Ruthenium-site nickel (site 3 of 7) in Ru7Ir5 [P3m1, #156] (14.3% Ni-doped) was studied in r²SCAN, where its lattice constant a equals 2.712 Å, its lattice constant c equals 25.62 Å, its mean distance from the doped site to its 12 nearest neighbours equals 2.634 Å and its change in volume per atom equals -1.423 %.
Within B3LYP, oxygen-site nitrogen (next to 3 Sc and 1 Zn) in ScZnGaO4 [R3m, #160] (1 of 16 replaced) is found to have a calculated widest gap near the Fermi level of 2.600 eV, a calculated gap between filled and empty levels of 0.000 eV, a net spin moment of the cell of 1 μB and a largest spin moment on one atom of 0.559 μB.
A neutral vacant oxygen site (3-fold site) in β-LiFePO4 (28-atom cell, chemical potentials of the pure elements) was studied in TM (remark: doubtful: it includes the strain energy of another functional's geometry), where its formation energy equals 7.82 eV.
In the lab, bulk SrP2 (P21/c) shows a smallest direct gap of 1.5 eV (UV-vis spectroscopy). The (001) surface plane of SrP2 [P2_1/c, #14] (thickness t = 8.9 Å) was studied in sX-LDA (remark: doubtful: the cells may differ in a second way, such as a distortion that only some of them made, so their differences needn't come from the stated change), where its calculated smallest direct gap equals 0.593 eV.
Within r²SCAN+SOC, the (001) surface plane of YIrGa [Pnma, #62] (thickness t = 15.4 Å) is found to have a density of states within about 0.2 eV of the Fermi level of 0.629 states/eV per atom.
In the lab, bulk AgInSe2 (I-42d) shows a band gap of 1.18 eV. The (11-20) surface of AgInSe2 [R3m] (6.5 Å film) was studied in HSE06, where its calculated band gap equals 1.56 eV.
AlGaS3 [Cc, #9] was studied in PBEsol, where its calculated band gap equals 2.61 eV.
Within SOGGA, Cr substituting for In in CuAu-ordered CuInS2 [P-4m2] (1 in 8) is found to have a calculated gap between filled and empty levels of 0.000 eV.
Ba3Mg3In2Ga [P-62m, #189] was studied in r²SCAN, where its density of states within about 0.4 eV of the Fermi level equals 0.830 states/eV per atom.
Within PET-MAD-S 1.6 (machine-learned potential), Ca3N2 [C2/m] is found to have a volume of 17.1 Å³ per atom.
Within PBEsol, Hf4CN2 [P1, #1] is found to have a density of states within about 0.4 eV of the Fermi level of 0.287 states/eV per atom.
Within PBEsol, Al substituting for Pt (site 1 of 2) in a sheet of HfTiPt2Se8 (1 in 4) is found to have a lattice constant a of 6.142 Å, a lattice constant b of 7.031 Å, a height between the outermost atoms of 3.305 Å, a mean distance from the doped site to its 6 nearest neighbours of 2.553 Å and a change in area per atom of -0.497 %.
The (010) surface plane of BaYNO [Pca2_1, #29] (thickness t = 8.4 Å) was studied in r²SCAN+rVV10, where its calculated smallest direct gap equals 1.216 eV.
Within r²SCAN, the (110) surface of Y3Ru2Zn [P4/mmm] (9.6 Å film) (remark: doubtful) is found to have a density of states within about 0.2 eV of the Fermi level of 0.751 states/eV per atom.
Within HSE06, the (001) surface plane of BaMgO2 [Pnma, #62] (thickness t = 12.0 Å) is found to have an ionization energy of 5.70 eV.
KScSeS [C2/m] was studied in r²SCAN, where its bulk modulus equals 49 GPa.
Within optPBE-vdW, a neutral titanium-on-zirconium antisite defect (4-fold site) in Zr2TiN2 [C2/m, #12] (supercell of 30 atoms) is found to have a density of states within about 0.4 eV of the Fermi level of 0.469 states/eV per atom.
Within r²SCAN, the (110) surface plane of Mg3BN3 [P4/mmm, #123] (thickness t = 6.5 Å) is found to have a surface energy of 0.83 J/m².
Within MS0, a neutral vacant calcium site in Ca2ScPt4Si3 [C222, #21] (supercell of 30 atoms) (remark: doubtful: the average over energy may be far from the value at the Fermi level itself, and can even change the other way) is found to have a density of states within about 0.4 eV of the Fermi level of 0.530 states/eV per atom.
Within HSE06, Mg2CdHgTe2Se2 [P1, #1] is found to have a calculated band gap of 1.86 eV.
CaYSn2 [P4/mmm, #123] was studied in PBEsol, where its elastic constant C33 equals 102.9 GPa, its elastic constant C44 equals 31.54 GPa and its Poisson's ratio (Hill average) equals 0.285.
Within HSE12s, a neutral calcium-on-zinc antisite defect in SrCaZn2Si2 [P-3m1, #164] (supercell of 24 atoms) (remark: doubtful: the average over energy may be far from the value at the Fermi level itself, and can even change the other way) is found to have a density of states within about 0.4 eV of the Fermi level of 0.195 states/eV per atom.
Within r²SCAN+D3(BJ), a sheet of Sn2SSe3 [Cm] (2 layers) (remark: doubtful) is found to have an ionization energy of 6.24 eV.
Within r²SCAN+SOC, the (100) surface plane of BaZnP [C2/m, #12] (thickness t = 11.4 Å) is found to have an ionization energy of 3.09 eV.
Within PET-OMat-S (machine-learned potential), a neutral In vacancy in Ca3AuIn3Ge2 [P31m] (27-atom cell, from the pure elements) is found to have a formation energy of 1.10 eV.
Within HSE06, Ti2Mo3Si3 [Ibam, #72] is found to have a density of states within about 0.4 eV of the Fermi level of 0.435 states/eV per atom.
Neutral interstitial carbon in Ca3Pd2Au [Cmmm, #65] (24-atom cell, chemical potentials of the pure elements) was studied in PBEsol, where its formation energy equals 2.00 eV.
Within PBEsol, a neutral vacant rhodium site in Ba2RuRhGe2 [P-4m2, #115] (supercell of 24 atoms) is found to have a mean outward shift of the defect site's first shell of neighbours of -0.213 Å and a largest shift of a host atom of 0.257 Å.
The (101) surface plane of Mg3AuAg2 [P4/mmm, #123] (thickness t = 9.3 Å) was studied in LDA (remark: doubtful: it includes the strain energy of another functional's geometry), where its surface energy equals 1.48 J/m².
The (101) surface plane of MgTaN2 [I4_1/amd, #141] (thickness t = 7.7 Å) was studied in MS-B86bl, where its density of states within about 0.2 eV of the Fermi level equals 0.149 states/eV per atom.
The (010) surface of Ba5SnS6 [C2/m] (13.3 Å film) was studied in r²SCAN, where its electron affinity equals 0.94 eV.
Within r²SCAN, a neutral platinum-on-iron antisite defect in TaFePt2 [I4/mmm, #139] (supercell of 36 atoms) is found to have a mean outward shift of the defect site's first shell of neighbours of 0.030 Å and a largest shift of a host atom of 0.044 Å.